Computed values

formula	symmetry	system	theory	calculated band gap [eV]	experiment
MoHfN2	Pmma	-	DFT-PBEsol	0.0	-
MgBaB2O5	C2	+0.5% equibiaxial strain in (100)	AK13	7.0	-
SnMnF6	P-1	-	GW (G0W0 from r2SCAN)	4.6	-
γ-GaSe	R3m	+0.8% uniaxial strain along [11-20]	HSE06+D3	1.8	unstrained GaSe (R3m): band gap 2.1 eV (Photoluminescence)
AuScBa2O4	P4/mmm	using the Ba2ScAgO4 cell parameters	DFT-HSE06	3.1	-
Sn3S2BrCl	Cm	-	DD-RSH-CAM+SOC	1.1	-
CuRhHf4	P4/mmm	-	LDA+SOC	0.0	-
Lu3K3Se2S4	C2/m	-	CAM-B3LYP	6.1	-